First-principles data

B6P (R-3m) | r2SCAN | average volume per atom: 8.7 Å³/atom
KScS2 (R-3m) | r2SCAN | average volume per atom: 23.0 Å³/atom; vs experiment: volume 22.76 Å³/atom (292 K, diffraction)
Ir2Si (P2/m) | r2SCAN | average volume per atom: 13.5 Å³/atom
SrPd4O5 (I4/m) | PBEsol | average volume per atom: 12.1 Å³/atom